## GaN [P6_3/mmc], under 10 GPa
LDA results
volume: 10.3 A^3/atom
experimental value: GaN (P63mc) at ambient pressure: volume = 11.52 Å³/atom (diffraction)

## InSbNP [P3m1]
PBE+D3(BJ) results
volume: 22.5 A^3/atom

## BiSbO4 [Cmmm], under 12 GPa
SevenNet-l3i5+D3(BJ) (machine-learned potential) results
volume: 13.4 A^3/atom
experimental value: BiSbO4 (C2/c) at ambient pressure: volume = 12.86 Å³/atom (293 K, diffraction)

## ordered AlP0.5As0.5 [P3m1], (0001) biaxial strain, ε = +1.2%
PBEsol+D3(BJ) results
volume: 21.4 A^3/atom

## Al3PAs2 [I-4m2], under uniaxial strain of +1.5% in the [100] direction
LDA results
volume: 21.8 A^3/atom

## ZnSiO3 [C2/m], under uniaxial strain of +2% in the [010] direction
PBE results
volume: 9.9 A^3/atom
experimental value: unstrained ZnSiO3 (C2/c): volume = 11.05 Å³/atom (diffraction)

## 4H-ZnS, P63mc before relaxation
MACE-MPA-0 (machine-learned potential) results
volume: 20.2 A^3/atom
experimental value: volume = 19.81 Å³/atom (4-layer polytype, diffraction)

## SrAl4O7 [C2/c]
PBEsol results
volume: 13.1 A^3/atom
experimental value: volume = 13.03 Å³/atom (diffraction)

## CoPtGeSi [Pmn2_1]
PBE results
volume: 14.4 A^3/atom

## Ni3In2Bi2 [C2/m]
PBEsol results
volume: 19.0 A^3/atom

## BAs [Fmm2]
GFN1-xTB (tight binding) results
volume: 17.6 A^3/atom
experimental value: BAs (F-43m): volume = 13.63 Å³/atom (diffraction)

## Mg4SnSiO8 [P2/m], under 12 GPa
rigid-ion Morse (force field) results
volume: 9.6 A^3/atom

## LuNbO2Se2 [P-4m2]
LDA results
volume: 18.4 A^3/atom

## CdHg5S6 [Pm], (001) biaxial strain, ε = -2.25%
PET-OMat-S (machine-learned potential) results
volume: 26.1 A^3/atom

## Ti2S3Se [P3m1], +1.5% biaxial strain in the (0001) plane
rev-vdW-DF2 results
volume: 19.8 A^3/atom

## ZrOSe [P4/nmm]
SevenNet-0 (machine-learned potential) results
volume: 15.4 A^3/atom

## BaLu2Ta [P-6m2]
PET-MAD-S 1.6 (machine-learned potential) results
volume: 28.3 A^3/atom

## MgScGaO4 [R3m], +3% uniaxial strain along [0001]
LDA results
volume: 11.2 A^3/atom

## WMoP3Sb [Cm]
PET-MAD-S 1.6 (machine-learned potential) results
volume: 16.5 A^3/atom

## Li2MnTi3O8 [R-3m]
PBE+U results
volume: 11.2 A^3/atom

## Fe3Pt6Ni2Ag [C2/m], (010) biaxial strain, ε = +1.2%
EAM (force field) results
volume: 13.4 A^3/atom

## Ge2SiC [Pmm2], under 3 GPa
GFN1-xTB (tight binding) results
volume: 17.2 A^3/atom

## NbSe2Br2 [C2/m]
PBE+D3(BJ) results
volume: 25.1 A^3/atom
experimental value: volume = 25.58 Å³/atom (293 K, diffraction)

## β-SrSi2 [I41/amd]
PBEsol results
volume: 22.2 A^3/atom
experimental value: volume = 22.63 Å³/atom (diffraction)